| Formula | Space group | Case | experiment | Functional | Remark | Result |
|---|---|---|---|---|---|---|
| Mg2Y3 | P4/mmm | at 6 GPa | - | r2SCAN | - | lattice constant a 3.632 Å; lattice constant c 19.48 Å; density 4.077 g/cm³; mean distance to the nearest neighbour 3.197 Å; shortest distance from Mg to its first shell of neighbours 3.166 Å; longest distance from Mg to its first shell of neighbours 3.173 Å |
| C14H8S2 | P21/c | - | - | SCC-DFTB+LJ (tight binding) | doubtful | hole mass (harmonic mean over directions) 8.160 m_e |
| Sr3MnN3 | P63/m | spins alternating (0001) planes | - | HSE06 | - | largest spin moment on one atom 1.866 μB |
| TaNi2ScO6 | R3 | - | - | r2SCAN | - | theoretical smallest direct gap 2.622 eV |
| Y4SnGeSe2 | P2/m | - | - | AM05 | - | volume 25.3 Å³ per atom |
| IrRh3 | Pm-3m | - | - | r2SCAN | - | bulk modulus 308 GPa |
| Al2SiSe | R-3m | - | - | PBEsol | - | formation energy -0.17 eV per atom |
| SrCu4Sb4 | I4/m | - | - | PET-OMAD-S (machine-learned potential) | - | lowest optical phonon at the zone centre (negative if imaginary) 58.86 cm⁻¹ |
| RuLaBa2O6 | R-3 | uniaxially strained by +2% along [0001] | unstrained RuLaBa2O6 (P-1): volume 15.59 Å³/atom (diffraction) | r2SCAN | - | volume 15.8 Å³ per atom |
| SnSi5N8 | Pm | +4.5% shear strain between [010] and [001] | - | DD-RSH-CAM | doubtful: differences from other cells or methods may come from unequal k-meshes, smearings or other settings | theoretical smallest direct gap 5.654 eV |
| NaCaTlSn | F-43m | - | - | r2SCAN | - | volume 27.7 Å³ per atom |
| NiTeBr | R3m | - | - | r2SCAN+rVV10 | doubtful: a missing or small moment may come from starting with too little spin, or none | density of states within about 0.2 eV of the Fermi level 0.769 states/eV per atom; mean Fermi velocity 3.343 10⁵ m/s |